How well do first-principles methods describe C12H6N2S4 (P21/c)?

### Volume
| source | value | notes |
|---|---|---|
| r2SCAN+rVV10 | 12.42 Å³/atom | calculated |
| experiment | 12.81 Å³/atom | 293 K, diffraction |